PBEsol gives Sc2AlN3 (C2/m, #12) a GH of 157.5 GPa and a Hill Young's modulus EH of 382.2 GPa.
PBEsol gives a B-for-C substitution (B(C)) (next to 4 Si) in NbSi4C5 (Cm, #8) (1/25 substitution) an electronic DOS in a window of about ±0.4 eV centered on the Fermi energy of 0.205 states/eV per atom.
LDA gives a Bi-for-Se substitution (Bi(Se)) in Ga2TeSe (R3m, #160) (ε_biaxial = -1.2%, strain plane (0001) in the ordered-cell basis, doping level 1/7) (remark: doubtful: it includes the strain energy of another functional's geometry) an energy of substitution of 1.35 eV.
HSE06@PBE predicts that the (11-20) surface of InGaPAs (R3m) (6.2 Å film) has a calculated band-gap energy of 1.12 eV.
PBEsol gives the (100) surface of WTiO4 (Imm2) (6.0 Å film) a nearest-neighbor distance averaged over all atoms of 1.827 Å, a distance between the top and bottom atomic planes of the slab of 5.273 Å and a shortest interatomic distance d_min of 1.763 Å.
rev-vdW-DF2 gives D019 WIr3 (P63/mmc, #194) (remark: doubtful) an electronic DOS in a window of about ±0.2 eV centered on the Fermi energy of 0.614 states/eV per atom.
PBE predicts that a neutral Si-site vacancy (V(Si)) (next to 3 Ni and 4 Pt) in PtNiSi (P3m1, #156) (24-atom host supercell) has an electronic DOS in a window of about ±0.4 eV centered on the Fermi energy of 0.449 states/eV per atom.
LDA gives a sheet of WS2 (P63/mmc) (2 layers) a valence band maximum below the vacuum level of 5.50 eV. Measurements on WS2 (R3m) find an ionisation energy of 5.74 eV (film, 1 layer).
PBEsol predicts that a neutral Zr-on-Hf antisite (Zr(Hf)) in HfZr3CN3 (R3m, #160) (32-atom cell, chemical potentials of the pure elements) has a formation energy E_f of 0.06 eV.
PBEsol predicts that TiNbSi4 (F222, #22) has a lattice constant a of 4.783 Å, a cell parameter along the b axis of 8.256 Å, a cell length c of 8.567 Å, a ρ_calc of 4.970 g/cc, a nearest-neighbor distance averaged over all atoms of 2.533 Å and a shortest interatomic distance d_min of 2.517 Å.
PBEsol predicts that a Hg-for-Cd substitution (Hg(Cd)) (next to 1 S and 3 Se) in Cd4SSe2Te (P3m1, #156) (1/16 substitution) has an energy of substitution of 0.79 eV.
PBEsol predicts that a N-for-C substitution (N(C)) in zinc-blende tantalum carbide (1/16 substitution) has an electronic DOS in a window of about ±0.4 eV centered on the Fermi energy of 0.379 states/eV per atom.
PBEsol predicts that hexagonal diamond silicon (P63/mmc, #194) has a calculated band-gap energy of 0.33 eV. Measurements on Si (P63/mmc) find a band gap of 1.2 eV (4-layer polytype, optical transmission).
HSE06@PBE gives In4Se3S (Pmn21) a calculated smallest direct gap of 1.115 eV.
LDA gives the (11-20) surface of CdZn4S3Te2 (R3m) (8.3 Å film) an E_vac − E_CBM of 4.23 eV.
optB86b-vdW gives a nanosheet of orthorhombic germanium monosulfide (2 layers thick) an E_vac − E_CBM of 3.59 eV. In experiments on GeS (Pnma), the electron affinity is 4.11 eV (photoemission ionisation energy minus band gap).
GFN1-xTB (tight binding) predicts that a neutral Se-site vacancy (V(Se)) (site 4 of 7) in Nb2Mo2SSe7 (P3m1, #156) (36-atom host supercell) (remark: doubtful: it relaxed to a cell whose proportions differ from the given one's by over 8%) has an electronic DOS in a window of about ±0.4 eV centered on the Fermi energy of 0.550 states/eV per atom.
WC gives a neutral Ba vacancy in Ba2NaOsO6 (Fm-3m) (30-atom cell) (remark: doubtful) an electronic DOS in a window of about ±0.4 eV centered on the Fermi energy of 0.190 states/eV per atom.
PBE gives the (0001) surface of dhcp Al (P63/mmc) (6.9 Å film) (remark: doubtful) an electronic DOS in a window of about ±0.2 eV centered on the Fermi energy of 0.291 states/eV per atom.
PBE gives the (11-20) surface of Cr2NCl (P3m1) (7.8 Å film) (remark: doubtful) an electronic DOS in a window of about ±0.2 eV centered on the Fermi energy of 0.782 states/eV per atom.
PBE+D4 gives the (11-20) Cd2SSe surface (R3m, #160) (4.2 Å slab) a calculated smallest direct gap of 2.027 eV.
PBE gives the (110) MgHgS2 surface (P4/mmm, #123) (16.3 Å slab) a surface energy γ of 0.22 J/m².
PET-OMat-S+D3(BJ) (machine-learned potential) predicts that a neutral Zn-site vacancy (V(Zn)) in Mg2ZnO3 (P-3m1, #164) (in-plane biaxial strain of +3%, (0001) orientation (pseudocubic {111}), 24-atom simulation cell, elemental phases as reference) has a formation energy E_f of 5.33 eV.
PBEsol predicts that the (010) Ge3Si6C surface (Cm, #8) (5.6 Å slab) has a surface energy γ of 1.29 J/m².